Simulation summary

| Formula | Space group | System | measured | Theory | Remark | Result |
|---|---|---|---|---|---|---|
| Zn3MgCa2Sr2 | Fmmm | - | - | GGA-PBEsol | - | volume 27 Å³ per atom |
| AlInCaF6 | P312 | Cu(Ca), 1-in-6 replacement | - | HSE | doubtful | theoretical widest gap near the Fermi level 3.101 eV |
| Mg4Sc5Au | P4/mmm | Al substituting for Mg (8-fold site), 1 in 16 | - | GGA-PBEsol | - | substitution energy -1.0 eV |
| Sn3InAg12 | P4/mmm | V(Ag)^{0} (site 2 of 5), calculated in a cell of 32 atoms | - | GGA-PBEsol | - | density of states within about 0.4 eV of the Fermi level 0.337 states/eV per atom |
| MnW2B2 | P4/mbm | O(i)^{0}, calculated in a cell of 30 atoms | - | HSE | not the ground state; doubtful: the result may have an error that comes from the set-up or the analysis | largest spin moment on one atom 3.246 μB |
| Zr8C5N3 | R-3m | Cl substituting for N, 1 in 6 | - | GGA-PBEsol | - | substitution energy 2.9 eV |
| GaZnAu4Ce | I-4m2 | - | - | r²SCAN | - | largest spin moment on one atom 0.915 μB |
| Pt2Sn2TiSe10 | P3m1 | Nb(Pt) (site 1 of 2), 1-in-6 replacement | - | r²SCAN+rVV10 | doubtful: the moment doesn't fit the electron count, so bands are partly filled on this k-mesh | net spin moment of the cell 0.776 μB; largest spin moment on one atom 0.555 μB |
| K2TeBr4I2 | C2/m | (001) surface, 19.3 Å film | - | HSE | - | theoretical band gap 2.7 eV |
| RuTi4 | R-3m | (11-20) slab, 4.4 Å thick | - | GGA-PBEsol | - | surface energy 2.2 J/m² |
| VMnRuZn | F-43m | (110) surface, 8.3 Å film | - | r²SCAN+rVV10 | doubtful | net moment 0.6 μB per atom |
| CaCuAs | P-6m2 | neutral As vacancy, 24-atom cell, from the pure elements | - | LDA | doubtful: it includes the strain energy of another functional's geometry | defect formation energy 3.5 eV |
| Hf2Pt9Bi | P4/mmm | neutral Pt vacancy (site 3 of 4), 24-atom cell | - | OFR2 | - | density of states within about 0.4 eV of the Fermi level 0.428 states/eV per atom |
| Ga5In3N8 | Cm | - | - | HSE | - | theoretical widest gap near the Fermi level 1.951 eV; theoretical gap between filled and empty levels 1.951 eV |
| AlWMoTa | I4/mmm | - | - | r²SCAN | - | transverse speed of sound in a polycrystal 2.236 km/s; elastic Debye temperature 296.2 K |
| Hg5O4Br2 | Ibam | Al(Hg) (site 1 of 3), 1-in-20 replacement | - | LDA | doubtful: it includes the strain energy of another functional's geometry | substitution energy -5.3 eV |
| VSiC2 | P3m1 | - | - | GGA-PBEsol | - | density of states within about 0.4 eV of the Fermi level 0.379 states/eV per atom |
| Al2S3 (dialuminum trisulfide) | R-3c | - | Al2S3 (P61): formation enthalpy -172.9 kcal/mol (298 K, combustion microbomb calorimetry) | GGA-PBEsol | - | energy of formation -1.1 eV per atom |
| Ge3Te4 | C2/m | (010) slab, 9.9 Å thick | - | HSE | - | theoretical band gap 0.0 eV |
| Ti3Ta2NbRu6 | I4mm | neutral Ta-on-Ti antisite (site 2 of 3), 24-atom cell, from the pure elements | - | r²SCAN | - | defect formation energy 1.2 eV |
| Cu2RhMg3 | P-3m1 | (10-10) slab, 7.6 Å thick | - | BEEF-vdW | doubtful: it includes the strain energy of another functional's geometry | surface energy 1.2 J/m² |
| IrRh | Pmmn | neutral Ir vacancy, 32-atom cell | - | r²SCAN | - | mean outward shift of the defect site's first shell of neighbours -0.025 Å; largest shift of a host atom 0.045 Å |
| LiSr2SiO4F | P21/m | Pt substituting for Li, 1 in 4 | - | GGA-PBEsol | - | net spin moment of the cell 1 μB; largest spin moment on one atom 0.494 μB |
| 2H-tantalum disulphide | P6_3/mmc | Si(S), 1-in-16 replacement | - | vdW-DF3-opt1 | - | density of states within about 0.4 eV of the Fermi level 0.645 states/eV per atom |
| B1 lead monotelluride | - | Nb(Pb), 1-in-16 replacement | - | GGA-PBEsol | doubtful | substitution energy 2.1 eV |
| ZnPt5Sc2 | Pbam | (100) slab, 13.9 Å thick | - | r²SCAN | - | work function 4.0 eV |
| Li2SnI4 | P-1 | neutral I vacancy (5-fold site), 35-atom cell | - | r²SCAN0 | - | theoretical gap between filled and empty levels 1.900 eV; net spin moment of the cell 1 μB; largest spin moment on one atom 0.256 μB |
| Ni2PtCo3 | C2/m | (110) slab, 9.7 Å thick | - | HSE12s | doubtful: the run may have ended in a false, metastable or unconverged electronic or spin state | largest spin moment on one atom 2.557 μB |
| Pd6Sn2P | P31m | neutral C interstitial, 27-atom cell, from the pure elements | - | r²SCAN+D3(BJ)-ATM+SOC | doubtful: it includes the strain energy of another functional's geometry | defect formation energy 3.7 eV |
| Sn4MgTe5 | C2/m | V(Sn)^{0} (site 1 of 2), 30-atom supercell, referenced to the pure elements | - | r²SCAN | - | defect formation energy 0.5 eV |
| HgRbSbSe3 | P2_1/c | Al(Hg), 1-in-4 replacement | undoped HgRbSbSe3 (P21/c): optical gap 1.7 eV (roughly, at an unstated temperature, by diffuse reflectance) | HSE | doubtful: the k-mesh, or the interpolation on it, may be too coarse | theoretical widest gap near the Fermi level 1.015 eV |
| La2Pd4InAl3 | C222 | - | - | r²SCAN | - | lattice constant a 6.196 Å; lattice constant b 6.523 Å; lattice constant c 10.13 Å |